First-principles data

Formula & Space group & System & Method & Remark & Result & experiment \\
\hline
BaSrZrTiO$_6$ & Pmm2 & - & SevenNet-0 (machine-learned potential) & doubtful: the cell and its end members may not have kept one structure & energy of mixing from BaSrTi2O6 and BaSrZr2O6 in the Pmm2 structure 15.09 meV/atom & - \\
TaNbC2 & R-3m & (11-20) surface, 7.9 Å film & DFT (r2SCAN) & - & work function 3.82 eV & - \\
scandium & - & slab cut parallel to the (111) plane, about 8 Å thick & DFT (PBEsol) & - & work function 3.56 eV & - \\
GaAl4As5 & Imm2 & - & DFT (PBEsol) & - & hole mass (harmonic mean over directions) 0.202 m_e & - \\
ZrSnSe$_4$ & P2/m & - & LDA (VWN) & - & density of states within about 0.2 eV of the Fermi level 0.265 states/eV per atom & - \\
fluorite-type PtAl2 & Fm-3m & Sn substituting for Al, 1 in 16 & SevenNet-l3i5 (machine-learned potential) & - & substitution energy 0.52 eV & - \\
CsKSnCl6 & F-43m & - & DFT (PBEsol) & doubtful & hole mass (harmonic mean over directions) 1.518 m_e & - \\
YSc$_2$InN$_4$ & I-4m2 & Se incorporated on the N sublattice (SeN) (next to 1 In, 3 Sc and 2 Y), 1 in 16 & DFT (PBE) & - & lattice constant a 4.759 Å; lattice constant c 9.449 Å; mean distance from the doped site to its 6 nearest neighbours 2.563 Å; change in volume per atom 4.891 % & - \\
chalcopyrite zinc germanium arsenide & I-42d & - & PET-OMAD-S (machine-learned potential) & - & volume 22.4 Å³ per atom & volume 22.40 Å³/atom (diffraction) \\
ordered Si$_{0.75}$Ge$_{0.25}$O$_2$ & P-4m2 & - & DFT (PBEsol) & - & formation energy -2.54 eV per atom & - \\
VTiO$_4$ & Cmmm & - & DFT (PBE) & - & lattice constant a 6.518 Å; lattice constant b 6.578 Å; lattice constant c 2.906 Å; density 4.340 g/cm³; mean distance to the nearest neighbour 1.937 Å; shortest distance between two atoms 1.928 Å & - \\
α-molybdenum disilicide(001) surface & - & 3.9 Å film & DFT (PBE) & - & work function 4.39 eV & MoSi2 (I4/mmm): work function 4.73 eV \\
Co$_3$Pd$_2$(110) surface & I4/mmm & 3.7 Å film & DFT (PBE) & - & net magnetic moment 1.29 μB per atom & - \\
Si4CGe3 & R3m & neutral C-on-Si antisite (site 2 of 4), 32-atom cell & DFT (LDA) & - & density of states within about 0.4 eV of the Fermi level 0.106 states/eV per atom & - \\
TaWS3Te & P3m1 & Cl substituting for S (site 3 of 3), 8.33% Cl & rev-vdW-DF2 & - & lattice constant a 3.333 Å; lattice constant c 12.69 Å; mean distance from the doped site to its 3 nearest neighbours 2.577 Å; change in volume per atom 0.271 % & - \\
ZrSnTe$_4$ & P2/m & - & PBE+D3(BJ) & - & mean spacing of the layers 6.345 Å & - \\
ordered Ga$_{0.5}$Al$_{0.5}$Sb & R3m & neutral missing Sb atom (VSb) (next to 1 Al and 3 Ga), 28-atom cell, from the pure elements & DFT (LDA) & - & formation energy 3.25 eV & - \\
ordered In$_{0.5}$Al$_{0.5}$N & I-42d & Sn incorporated on the In sublattice (SnIn), under +1.2% of biaxial strain in the (001) plane (on the ordered crystal's own axes), 1 in 8 & MACE-MPA-0 (machine-learned potential) & - & substitution energy 0.07 eV & - \\
Pb$_3$HfZrTiO$_9$ & P3m1 & - & DFT (r2SCAN) & - & mean electron effective mass 1.46 electron masses & - \\
β-CdH$_2$O$_2$ & - & neutral missing O atom (VO), 30-atom cell & r²SCAN+rVV10 & - & mean outward shift of the defect site's first shell of neighbours -1.169 Å; largest shift of a host atom 1.169 Å & - \\
Janus PtSSe & - & ultrathin sheet, 5 layers & DFT (LDA) & doubtful & work function 5.84 eV & - \\
Sn$_2$CGe & P-4m2 & neutral native Sn interstitial (Sn$_\text{i}$), 32-atom cell, from the pure elements & PET-OMat-S (machine-learned potential) & - & formation energy 2.05 eV & - \\
A-lanthana(0001) surface & - & 12.4 Å film & vdW-DF2 & - & calculated band gap 3.87 eV & bulk La2O3 (P-3m1): band gap 5.4 eV \\
zinc-blende InAs & F-43m & neutral In-on-As antisite, 32-atom cell & DFT (PBE) & - & mean outward shift of the defect site's first shell of neighbours 0.108 Å; largest shift of a host atom 0.108 Å & - \\